Simulation summary

PbFCl-type terbium oxychloride(100) surface, d_slab = 5.8 Å
functional: N12-SX
IP: 6.29 eV

L21 GdCu₂In(110) surface, d_slab = 9.3 Å
functional: PBEsol+U
magnetization M: 1.84 μB/atom

YNiSn intermetallic (P31m), As dopant on a Sn site, substitution level 1/9
functional: r2SCAN+rVV10+SOC
density of states N(E) averaged over approximately EF ± 0.4 eV: 0.397 states/eV per atom

CsKIn2Pb2 (P4mm), Sr substituting for K, 1 in 4
functional: r²SCAN
remark: doubtful
energy of substitution: -0.54 eV

In₇P₂As₄Sb (P1), neutral antisite As on the P sublattice (site 2 of 2), 42-atom simulation cell, with respect to the elemental phases
functional: LDA
energy of formation: -0.06 eV

barium tungsten oxide Ba₃W₂O₉ (R-3m)
functional: DD-r2SCANH
calculated widest gap in the density of states around EF: 5.035 eV
calculated gap between the highest occupied and lowest unoccupied levels: 5.035 eV

barium vanadium fluoride BaVF₆ (R-3m), (11-20) surface plane, d_slab = 3.7 Å
functional: r2SCAN+rVV10
E_vac − E_CBM: 5.20 eV

chalcopyrite cadmium silicon arsenide
functional: HSEsol
calculated widest gap in the density of states around EF: 1.594 eV
calculated gap between the highest occupied and lowest unoccupied levels: 1.594 eV
lab value: band gap 1.55 eV

SrCuMnTe3 (P21/m), (001) surface, 9.0 Å film
functional: LDA
remark: doubtful: it includes the strain energy of another functional's geometry
γ_surf: 0.50 J/m^2

lanthanum copper zinc silicide La₂CuZnSi₂ (P-6m2), (11-20) surface plane, d_slab = 8.3 Å
functional: optPBE-vdW
work function Φ: 3.63 eV

NbW2Mo (Immm)
functional: MACE-MPA-0 (machine-learned potential)
Hill shear modulus: 119.8 GPa
E_VRH: 319.1 GPa
Hill-averaged Poisson ratio: 0.331
vL (polycrystal): 5.819 km s⁻¹
polycrystalline transverse sound velocity: 2.922 km s⁻¹
Debye temperature from elastic wave velocities: 383.6 K

Zr₃CoAl₃Sn₂ intermetallic (P-62m), (10-10) surface plane, d_slab = 6.0 Å
functional: r²SCAN
remark: doubtful
density of states N(E) averaged over approximately EF ± 0.2 eV: 0.337 states/eV per atom

full-Heusler MnCo₂Al, Sn dopant on a Mn site, substitution level 1/8
functional: PET-OMat-S (machine-learned potential)
energy of substitution: 0.91 eV

chromium tungsten nitride CrWN₂ (Pmm2), Nb dopant on a W site, doped with 25% Nb, biaxially strained by -1.6% in the (001) plane ({10-10} in parent hexagonal indices)
functional: GGA-PBEsol
density of states N(E) averaged over approximately EF ± 0.4 eV: 0.568 states/eV per atom

calcium rhodium arsenide Ca₂Rh₃As (R-3m), neutral As vacancy defect, 24-atom simulation cell, with respect to the elemental phases
functional: HSE06
remark: doubtful: it includes the strain energy of another functional's geometry
energy of formation: 4.39 eV

lithium palladium iodide Li₂PdI₆ (P-31m), 2D sheet, 2L
functional: SCAN
calculated minimum direct energy gap: 1.132 eV

LaFe (R-3m), (11-20) surface, 3.9 Å film
functional: GGA-PBEsol
average distance from each atom to its closest neighbor: 2.290 Å
film thickness t from the outermost nuclear positions: 2.031 Å
separation of the closest pair of atoms: 2.087 Å

K2AuBr4 (P4/mmm)
functional: r²SCAN
length of lattice vector a: 7.501 Å
c-axis lattice parameter: 4.270 Å

Y2OBr2, neutral Br vacancy (4-fold site) in a sheet, 20-atom cell
functional: HSE06
remark: doubtful
work function Φ: 3.69 eV

Ca2RhIn8 (P4/mmm), neutral Rh-on-In antisite (site 3 of 3), 33-atom cell
functional: HSE06
density of states N(E) averaged over approximately EF ± 0.4 eV: 0.354 states/eV per atom

ZnO2 (Pa-3), Cd substituting for Zn, 1 in 16
functional: r²SCAN
energy of substitution: 0.95 eV

gold indium silicide Au₄InSi (P-1)
functional: GGA-PBEsol
density of states N(E) averaged over approximately EF ± 0.4 eV: 0.329 states/eV per atom

Mo₂Al₂B₇C (Fmm2), short dopant–dopant distance
functional: r2SCAN+SOC
remark: doubtful: it includes the strain energy of another functional's geometry
pair interaction energy E_int (negative values indicate attraction): 0.593 eV

Sr4SbTe3 (Pm-3m), Sn substituting for Sb, 1 in 4
functional: BEEF-vdW
energy of substitution: 1.04 eV